Formula, Symmetry, Case, measured, Functional, Remark, Result
GeKLaS4, #4, "neutral Ge-on-S antisite (GeS) (site 4 of 4), 28-atom cell", undoped GeKLaS4 (P21): band gap 3.34 eV, HSE06, doubtful, theoretical widest DOS gap near the Fermi level EF 1.550 eV
hexagonal diamond silicon, -, "substitutional Cd (CdSi), 1 in 48", "undoped Si (4-layer polytype, P63/mmc): band gap 1.2 eV (optical transmission)", r²SCANh, doubtful, theoretical widest DOS gap near the Fermi level EF 0.338 eV; net spin magnetization integrated over the cell 2 μB
FeAsO4 (ferric arsenate), #31, -, "FeAsO4 (P21/c): ordered moment 4.01 μB (for Fe, 4.2 K, time-of-flight neutron powder diffraction)", ωB97X, not the ground state, theoretical widest DOS gap near the Fermi level EF 7.968 eV; theoretical electronic gap between occupied and empty levels 7.968 eV; maximum local spin moment 4.270 μB
monoclinic yttrium oxide, -, "Au at the Y position (AuY) (site 1 of 3), 16.7% Au", undoped Y2O3 (Ia-3): band gap 5.6 eV (approximate value), DD-r²SCANH, "doubtful: the cells may differ in a second way, such as a distortion that only some of them made, so their differences needn't come from the stated change", theoretical widest DOS gap near the Fermi level EF 4.496 eV; theoretical electronic gap between occupied and empty levels 4.496 eV
CaCdC2O6, R-3, "Ag substituting for Ca, 1 in 4", -, DD-RSH-CAM, doubtful, theoretical widest DOS gap near the Fermi level EF 4.378 eV; theoretical electronic gap between occupied and empty levels 4.378 eV
Ba2F2GeTe2, #115, -, -, HSE06, -, theoretical widest DOS gap near the Fermi level EF 1.085 eV; theoretical electronic gap between occupied and empty levels 1.085 eV
NbO5V, #129, -, -, PBEsol+SOC, -, theoretical widest DOS gap near the Fermi level EF 1.667 eV; theoretical electronic gap between occupied and empty levels 1.667 eV
C2SiTi, #160, "Hf at the Ti position (HfTi) (site 2 of 2), 1 in 8", -, optB86b-vdW, -, theoretical widest DOS gap near the Fermi level EF 0.998 eV; theoretical electronic gap between occupied and empty levels 0.998 eV